DFT results

PBE+D3(BJ) run on hexagonal WS2 (tungsten disulfide) [#194] (remark: without LO-TO splitting) finished: highest optical phonon frequency at Γ = 438 cm-1 [measured: highest zone-centre phonon = 438.3 cm⁻¹ (powder, 300 K, infrared reflectance)]
PBE run on tetragonal SiGe5N8 [#82], biaxial ε_∥ = -0.75%, (001) plane (remark: doubtful) finished: harmonic average of the effective mass of holes over crystal directions = 1.471 mₑ
PBEsol run on δ-tantalum nitride finished: N(E) within ~0.2 eV of E_F = 0.368 states/eV per atom, energy difference ΔE with respect to the P-62m phase = 288.4 meV per atom
PBE run on monoclinic SnSi2O6 [#5], under 1.5 GPa finished: cell volume per atom = 14.1 A^3/atom
PET-OMat-S (machine-learned potential) run on Fe3In2 [R-3m] finished: cell volume per atom = 16.1 A^3/atom
PBEsol run on trigonal TiSiC2 [#156], biaxial ε_∥ = -0.8%, (11-20) plane (remark: doubtful: the k-points may have missed a band edge, or a crossing of bands) finished: theoretical minimum direct band gap = 1.049 eV
PBE run on tetragonal Li2SrGeS4 [#121], biaxial ε_∥ = -1.6%, (001) plane finished: average electron effective mass = 0.41 mₑ
PBEsol run on Co6PtNi [P-6m2] finished: lattice parameter a = 5.031 angstrom, length of lattice vector c = 4.031 angstrom, ρ = 11.42 g/cc, nearest-neighbor distance averaged over all atoms = 2.447 angstrom
PBEsol run on monoclinic Ti2GeSi3 [#13], biaxial ε_∥ = +1%, (001) plane finished: lattice parameter a = 4.862 angstrom, length of lattice vector b = 8.360 angstrom, length of lattice vector c = 4.917 angstrom, ρ = 4.832 g/cc, nearest-neighbor distance averaged over all atoms = 2.547 angstrom, d_min(Ti–first shell) = 2.554 angstrom
PBE run on monoclinic ZrGeSi2O8 [#10], biaxial ε_∥ = +1%, (100) plane finished: average electron effective mass = 0.64 mₑ
LDA run on Zr2Al [I4/mcm] finished: N(E) within ~0.2 eV of E_F = 1.099 states/eV per atom
LDA run on MoReS4, sheet, biaxially strained in plane by +3% finished: N(E) within ~0.2 eV of E_F = 0.572 states/eV per atom, ΔE vs. the undeformed cell = 17.51 meV per atom, mean in-plane stress (σ_xx + σ_yy)/2 (negative in compression) = 2.764 N/m
PBEsol run on rhombohedral Ga2SbBr [#166] finished: cell volume per atom = 24.9 A^3/atom
r2SCAN run on ferroelectric cesium dihydrogen phosphate, -2.4% (001) biaxial strain, out-of-plane dimension fixed finished: theoretical bandgap energy = 6.20 eV
PET-MAD-S 1.6 (machine-learned potential) run on rhombohedral Si5C4Ge [#160] finished: E_form = -0.04 eV per atom
PBEsol+D3(BJ) run on wurtzite indium phosphide [#186] finished: cell volume per atom = 25.2 A^3/atom [measured: InP (F-43m): volume = 25.27 Å³/atom (diffraction)]
HSE06 run on MoO3, sheet, -1.6% biaxial strain in its plane finished: ionisation energy = 9.46 eV
PBE run on W [Im-3m] finished: N(E) within ~0.2 eV of E_F = 0.448 states/eV per atom, average Fermi velocity = 8.003 10⁵ m/s, G_H = 149.6 GPa, E_Hill = 385.8 GPa, C11 = 513.2 GPa, C12 = 202.0 GPa [measured: shear modulus = 160.6 GPa (bcc), Young's modulus = 410 GPa (wire), C11 = 501 GPa (bcc), C12 = 198 GPa (cubic, single crystal, 293 K)]
PBEsol run on cubic Ba4Bi3 [#220] (remark: doubtful: the average over energy may be far from the value at the Fermi level itself, and can even change the other way) finished: N(E) within ~0.4 eV of E_F = 0.601 states/eV per atom
PBE+D3(BJ) run on hexagonal TlGaSeTe [#187] finished: lattice parameter a = 4.097 angstrom, length of lattice vector c = 16.41 angstrom, ρ = 6.693 g/cc, nearest-neighbor distance averaged over all atoms = 2.687 angstrom, d_min(Se–first shell) = 2.575 angstrom, distance from Se to its farthest first-shell neighbor = 2.575 angstrom
SevenNet-0+D3(BJ) (machine-learned potential) run on 8H-zinc sulfide [#186], under 4 GPa finished: cell volume per atom = 18.6 A^3/atom [measured: ZnS (8-layer polytype, P63mc) at ambient pressure: volume = 19.71 Å³/atom (diffraction)]
MACE-MPA-0 (machine-learned potential) run on matlockite-type barium hydride bromide finished: cell volume per atom = 25.6 A^3/atom [measured: volume = 25.30 Å³/atom (diffraction)]
LDA run on rhombohedral MgAg [#166], biaxial ε_∥ = -4.5%, (0001) plane finished: out-of-plane strain ε_⊥ for the (0001) orientation = 2.977 %
PBEsol run on tetragonal Rb4HCl3 [#123], biaxial ε_∥ = -1.5%, (100) plane finished: length of lattice vector c = 12.63 angstrom, ρ = 2.839 g/cc, nearest-neighbor distance averaged over all atoms = 3.110 angstrom, d_min(H–first shell) = 3.027 angstrom, distance from H to its farthest first-shell neighbor = 3.225 angstrom, out-of-plane strain ε_⊥ for the (100) orientation = 1.219 %
HSE06@PBE run on In2Ga4Se3S3, sheet, uniaxial ε = +6% along the shortest lattice translation finished: theoretical bandgap energy = 2.26 eV
PET-OMAD-S+D3(BJ) (machine-learned potential) run on monoclinic Ga3InAlN5 [#8] finished: min. optical phonon freq. at Γ (imag. as negative) = 93.71 cm-1
PBE run on rhombohedral LiSbTe2 [#160] finished: E_form = -0.35 eV per atom
MACE-MPA-0 (machine-learned potential) run on Cs2AgInF6 [Fm-3m], on the lattice of Cs2NaInF6 finished: G_H = 15.58 GPa, E_Hill = 42.73 GPa, C11 = 78.60 GPa, C12 = 43.58 GPa, C44 = 14.41 GPa, Poisson's ratio (Hill) = 0.371
PBE run on trigonal InSn [#156] finished: cell volume per atom = 27.9 A^3/atom
r2SCAN run on monoclinic NiCu5 [#12], biaxial ε_∥ = -2%, (001) plane finished: lattice parameter a = 4.268 angstrom, length of lattice vector b = 7.403 angstrom, length of lattice vector c = 4.393 angstrom, ρ = 9.495 g/cc, nearest-neighbor distance averaged over all atoms = 2.459 angstrom, d_min(Ni–first shell) = 2.466 angstrom
HSE06@PBE run on HgBr2 (mercuric bromide), sheet finished: theoretical bandgap energy = 3.28 eV
rVV10 run on hexagonal GeSe (germanium selenide) [#194] finished: cell volume per atom = 24.2 A^3/atom [measured: GeSe (Pnma): volume = 22.91 Å³/atom (diffraction)]